Simulation summary

TlInS3 (R3m)
functional: PBE+D3(BJ)
lattice constant a: 3.879 Å
lattice constant c: 25.86 Å
density: 6.141 g/cm³
mean distance to the nearest neighbour: 2.619 Å
shortest distance from Tl to its first shell of neighbours: 2.591 Å
longest distance from Tl to its first shell of neighbours: 2.924 Å

MgCd$_2$HgSe$_4$ (No. 8)
functional: DFT (PBEsol)
formation energy: -0.6 eV per atom

Nb$_2$WMoSe$_8$ (No. 44), -3% equibiaxial strain in (010)
functional: PBE+D3(BJ)
volume: 19 Å³ per atom

B$_8$P$_3$As$_2$Sb$_3$ (No. 156)
functional: PET-MAD-S 1.6 (machine-learned potential)
volume: 15 Å³ per atom

Lu2S3 (R-3c)
functional: MACE-MPA-0 (machine-learned potential)
volume: 24 Å³ per atom

Ba$_2$ZrSnO$_6$ (No. 225)
functional: DFT (PBE)
hole mass (harmonic mean over directions): 1.167 m_e

Ba2PbHfO6 (P4/mmm)
functional: optB88-vdW+U
remark: doubtful
hole mass (harmonic mean over directions): 1.211 m_e

GeBi$_3$SbSe$_7$ (No. 156)
functional: rVV10
remark: without LO-TO splitting
highest zone-center phonon frequency: 184 cm⁻¹

Sb$_2$Te$_3$ (antimony(III) telluride), two-dimensional crystal
functional: revPBE
mean in-plane Young's modulus of the sheet: 54.99 N/m

P4S5 (P21/m), +0.75% uniaxial strain along [001]
functional: r2SCAN+D3(BJ)
energy relative to the unstrained cell: 0.051 meV/atom
uniaxial stress, positive in tension: 0.141 GPa

bismuth samarium copper oxide (BiSmCuO4) (I4mm)
functional: MACE-MPA-0 (machine-learned potential)
formation energy: -2.0 eV per atom

RuPdGe (No. 129)
functional: r2SCAN meta-GGA
remark: doubtful
volume: 15 Å³ per atom

In$_2$GaP$_3$ (No. 36)
functional: PET-OMat-S+D3(BJ) (machine-learned potential)
remark: without LO-TO splitting
highest zone-center phonon frequency: 362 cm⁻¹

SiO$_2$ (silica) (No. 180), +2.4% equibiaxial strain in (10$\bar{1}$0)
functional: HSE06@PBE
calculated smallest direct gap: 7.510 eV
measured: unstrained SiO2 (P42/mnm): optical gap 8.75 eV (single crystal, 290 K, optical absorption threshold)

CoSe (cobalt(II) selenide) (No. 194), at 1.5 GPa
functional: DFT (PBEsol)
lowest optical phonon at the zone centre (negative if imaginary): 103.9 cm⁻¹

V$_2$CN (No. 123), -1.6% equibiaxial strain in (110)
functional: DFT (PBE)
volume: 9 Å³ per atom

Al$_2$SiO$_5$ (No. 15)
functional: rigid-ion Morse (force field)
volume: 8 Å³ per atom
measured: Al2SiO5 (P-1): volume 9.14 Å³/atom (diffraction)

B2PSb (P3m1)
functional: PBE+D3(BJ)
formation energy: 0.1 eV per atom

rutile hafnia (No. 136), +3% equibiaxial strain in (001)
functional: GW (G0W0 from PBE)
calculated smallest direct gap: 5.285 eV
measured: unstrained HfO2 (monoclinic, P21/c): smallest direct gap 5.61 eV (powder, 300 K, diffuse reflectance)

La$_3$Tl (No. 221), +1.5% equibiaxial strain in (001)
functional: DFT (PBEsol)
density: 8.303 g/cm³
mean distance to the nearest neighbour: 3.510 Å
shortest distance from La to its first shell of neighbours: 3.510 Å
longest distance from La to its first shell of neighbours: 3.566 Å
strain normal to the (001) plane: -1.732 %

Ga$_2$TeSe (No. 187), -1.6% [11$\bar{2}$0] uniaxial strain
functional: SevenNet-0+D3(BJ) (machine-learned potential)
volume: 27 Å³ per atom

Ti$_2$NbN$_3$ (No. 12), -2% equibiaxial strain in (001)
functional: DFT (PBE)
density of states within about 0.4 eV of the Fermi level: 0.426 states/eV per atom

ZrTi$_3$O$_8$ (No. 8), -2% equibiaxial strain in (100)
functional: revPBE
remark: doubtful
hole mass (harmonic mean over directions): 4.591 m_e

NaNbOH$_3$ (No. 2)
functional: WC
volume: 11 Å³ per atom

B2NP (Pmm2), at 1.5 GPa
functional: PBE+D3(BJ)
remark: doubtful: the gap is so narrow that the bands may be inverted
mean electron effective mass: 0.57 electron masses

Al5InP6 (P31m)
functional: r2SCAN meta-GGA
bulk modulus: 86 GPa

AuNi4In3 (P-6m2)
functional: DFT (PBEsol)
volume: 16 Å³ per atom

ZrNbO$_2$ (No. 174)
functional: DFT (PBE)
density of states within about 0.4 eV of the Fermi level: 0.496 states/eV per atom

AlSb (aluminum antimonide), -2.4% equibiaxial strain in (001)
functional: DFT (PBE)
volume: 29 Å³ per atom
measured: unstrained AlSb (F-43m): volume 28.86 Å³/atom (diffraction)

Hf$_6$CN$_5$ (No. 12), +1.6% [100] uniaxial strain, lateral dimensions fixed
functional: r2SCAN meta-GGA
density of states within about 0.4 eV of the Fermi level: 0.250 states/eV per atom
energy relative to the unstrained cell: 4.851 meV/atom
uniaxial stress, positive in tension: 8.481 GPa

LiZnAuSn (No. 216)
functional: PET-OMat-S (machine-learned potential)
volume: 18 Å³ per atom

ZnSiN$_2$ (zinc silicon nitride) (No. 160), -3% equibiaxial strain in (0001)
functional: DFT (PBE)
volume: 10 Å³ per atom